Simulation summary

Formula & Symmetry & System & Theory & Remark & Result & measured \\
\hline
silicon tetrabromide & I$\bar{4}$3m, #217 & - & HSE06+D3 & doubtful: two programs disagree under rev-vdW-DF2 & a-axis length 7.573 Å & - \\
X2-yttrium orthosilicate & - & (001) in-plane biaxial strain of +2% & HSE06 hybrid DFT & - & computed band-gap energy 6.37 eV & unstrained Y2SiO5 (C2/c): optical gap 6.69 eV (8 K) \\
MgCd$_2$Zn$_2$O$_5$ & C222$_1$, #20 & - & r2SCAN meta-GGA & doubtful & hole effective mass (harmonic mean over directions) 1.757 mₑ & - \\
PtFe$_4$Ni$_3$ & C2, #5 & +4.5% [100] uniaxial strain & DFT (PBEsol) & - & electronic density of states near the Fermi level (within about 0.2 eV) 0.999 states/eV per atom; spin polarization ratio near the Fermi energy -55.67 %; maximum spin magnetic moment on a single atom 2.713 Bohr magnetons; energy relative to the unstrained structure 16.16 meV per atom; uniaxial stress σ (positive in tension) 8.823 GPa & - \\
AgPAsN & P1, #1 & - & DFT (PBEsol) & - & average volume per atom 16.8 Å^3/atom & - \\
Ti$_4$PtGa & I422, #97 & (110) in-plane biaxial strain of +0.8% & r2SCAN meta-GGA & - & a-axis length 6.244 Å; c 5.149 Å; crystal density 7.551 g/cm^3; mean nearest-neighbour distance 2.654 Å; shortest Ti–neighbor distance in the first coordination shell 2.684 Å; longest Ti bond length in the first coordination shell 2.710 Å & - \\
kesterite-type Cu$_2$HgSnS$_4$ & - & - & HSE06 hybrid DFT & - & computed band-gap energy 0.69 eV & Cu2HgSnS4 (I-42m): optical gap 0.9 eV (at an unstated temperature) \\
TaNb$_2$WC$_4$ & R$\bar{3}$m, #166 & R$\bar{3}$m configuration, 20% heteroatomic pairs & OFR2 & doubtful: it includes the strain energy of another functional's geometry & energy measured from that of the R3m ordering with an unlike-pair fraction of 20% 2.368 meV per atom & - \\
MgZn5S4Se2 & P3m1 & - & r²SCAN+D4 & - & computed band-gap energy 2.13 eV & - \\
Nb$_4$SO$_7$ & R3, #146 & - & r2SCAN meta-GGA & - & optical reflectivity at a wavelength of 589 nm 17.81 %; n at 589 nm 1.643; imaginary refractive index (589 nm) 1.005; n at 193 nm 2.451; imaginary refractive index (193 nm) 1.438 & - \\
Hf3SSe3Te2 & P3m1 & - & r²SCAN+rVV10 & - & average volume per atom 26.5 Å^3/atom & - \\
CdHg$_4$Se$_3$STe & C222$_1$, #20 & (010) in-plane biaxial strain of -2% & DFT (PBEsol) & - & average volume per atom 28.7 Å^3/atom & - \\